Simulation summary

WTiSi2 [P-6m2], (010) surface, 7.4 Å film | DFT (PBE) | work function: 3.90 eV
ZrTiSnSe6, I_{Se} (next to 2 Sn and 1 Ti) in a sheet, 16.7% I doping | r2SCAN meta-GGA (remark: doubtful) | work function: 5.35 eV
rocksalt ScS, (1 1 0) face, 9.1 Å thick film | r2SCAN meta-GGA | work function: 2.93 eV
VSn2 [#70], (0 1 0) face, 9.5 Å thick film | DFT (PBE) | work function: 4.02 eV
MgPdO2 [#166], (10-10) face, 5.3 Å thick film | r2SCAN meta-GGA | work function: 5.28 eV
NiP2SnSe6 [C2], sheet, 1 layer | rev-vdW-DF2 (remark: doubtful) | work function: 5.17 eV
Ni2ZnCu [#225], (1 1 0) face, 6.0 Å thick film | DFT (PBE) | work function: 4.85 eV
ordered W0.5Mo0.5N [#156], (11-20) face, 8.7 Å thick film | r2SCAN+rVV10 | work function: 4.19 eV
TiMoC [P3m1], (11-20) surface, 4.5 Å film | RPBE | work function: 2.93 eV
Cu2WS4, As substituting for S in a sheet, 25% As | PBEsol+U (remark: doubtful) | work function: 5.73 eV
LaCd, (110) slab, roughly 11 Å in thickness, outermost Cd sites occupied by Hg | DFT (PBEsol) | work function: 3.00 eV
ordered Ta0.5Nb0.5N [#36], (1 1 0) face, 4.1 Å thick film | DFT (PBEsol) | work function: 3.07 eV
Td-WTe2, nanosheet, 2 layers thick | DFT-LDA (remark: doubtful: the result may have an error that comes from the set-up or the analysis) | work function: 4.67 eV [lab value: WTe2 (Pmn21): work function = 4.9 eV ((001) face, laser ARPES)]
AuCd [R-3m], (11-20) surface, 9.0 Å film | optB88-vdW | work function: 4.31 eV
KIn2Ga2 [#139], (1 0 0) face, 9.2 Å thick film | r2SCAN meta-GGA | work function: 3.60 eV
Ca2N, (11-20) film, about 9 Å thick, with Ba for the outermost Ca | DFT (PBE) | work function: 2.01 eV
PtPdTe4 [#12], (0 1 0) face, 6.1 Å thick film | DFT-LDA | work function: 5.16 eV
YInN2 [P4/mmm], (110) surface, 9.6 Å film | DFT (PBE) | work function: 3.69 eV
CoFe [#67], (1 1 0) face, 9.1 Å thick film | r2SCAN meta-GGA | work function: 4.31 eV
VCoCu [Imm2], (010) surface, 10.5 Å film | DFT (PBEsol) | work function: 4.59 eV
Y2AlSi2 [#71], (1 0 0) face, 6.1 Å thick film | PW91 | work function: 3.65 eV
Mg2ZnO3 [#164], (10-10) face, 7.7 Å thick film | DFT (PBEsol) | work function: 4.06 eV
HfSn3Se8 [#10], nanosheet, 2 layers thick | DFT-LDA | work function: 6.00 eV
Al2Cu [#63], (0 1 0) face, 11.7 Å thick film | r2SCAN+D3(BJ)-ATM | work function: 4.49 eV